First-principles data

When TmRbBr4 (space group C2/c, monoclinic) is calculated with HSE06 (remark: 4f levels left out), the computed band gap is 5.38 eV. We ran HSE06 on In6Ra4O13 (space group Iba2, orthorhombic) and found that its computed band gap is 1.71 eV. We ran HSE06 on BeHg4Se5 (space group I-4, tetragonal) and found that its computed band gap is 0.59 eV. We ran r2SCAN+rVV10 on ordered ZnTe0.5Se0.5 (space group P3m1, trigonal) and found that its computed band gap is 1.00 eV. In the lab, ZnTe0.5Se0.5 (alloy, F-43m) shows a band gap of 2.12 eV. We ran HSE06 on CrBe7Cd24Se32 (space group P-43m, cubic) and found that its computed band gap is 1.67 eV. We ran HSE06 on LiCuZrTe3 (space group C2/m) and found that its computed band gap is 0.73 eV. When Cd3Dy2 (space group Cmcm, orthorhombic) is calculated with r²SCAN (remark: 4f levels left out), the computed band gap is 0.00 eV. When ZrGa15Zn8O32 (space group R-3m, rhombohedral) is calculated with PBEsol, the computed band gap is 0.00 eV. When Fe3MnSi4 (space group R3, rhombohedral) is calculated with PBEsol, the computed band gap is 0.00 eV. We ran DD-RSH-CAM with spin-orbit coupling on Ta3AgO8 (space group Ibam, orthorhombic) and found that its computed band gap is 4.60 eV. When La5BaTe8 (space group I-4, tetragonal) is calculated with r2SCAN+rVV10, the computed band gap is 0.00 eV. We ran r2SCAN+rVV10 on Cs2RbAs2Cl9 (space group P-3m1) and found that its computed band gap is 2.61 eV. When CeTeO5 (space group C2/c, monoclinic) is calculated with HSE06, the computed band gap is 2.99 eV. When Sr2GeSe4 (space group P21/m, monoclinic) is calculated with HSE06, the computed band gap is 2.25 eV. In the lab, Sr2GeSe4 (Ama2) shows a band gap of 2.0 eV (optical). When Ta3BiO9 (space group Pnma, orthorhombic) is calculated with HSE06, the computed band gap is 4.13 eV. We ran HSE06 on norsethite BaMgC2O6 (space group R-3c, rhombohedral) and found that its computed band gap is 6.37 eV. When ordered Bi2Te2.5S0.5 (space group R-3m, rhombohedral) is calculated with HSE06 with spin-orbit coupling, the computed band gap is 0.18 eV. When Nb8Sn7MgO28 (space group C2, monoclinic) is calculated with r2SCANh, the computed band gap is 2.97 eV. We ran TASK on Cu2Sr4O7 (space group P21/c, monoclinic) and found that its computed band gap is 1.19 eV. We ran HSE06 on In2PbO5 (space group Cmcm, orthorhombic) and found that its computed band gap is 1.56 eV. We ran r2SCANh on TlAg7Ga8O16 (space group C2/m) and found that its computed band gap is 1.96 eV. We ran HSE06 on ZrBaTeO6 (space group P312, trigonal) and found that its computed band gap is 4.37 eV. We ran r2SCAN0 on VBi7Ag8F32 (space group I4/mmm, tetragonal) and found that its computed band gap is 5.11 eV. We ran HSE06 on Cs2Hg2NiBr8 (space group C2/m) and found that its computed band gap is 3.02 eV.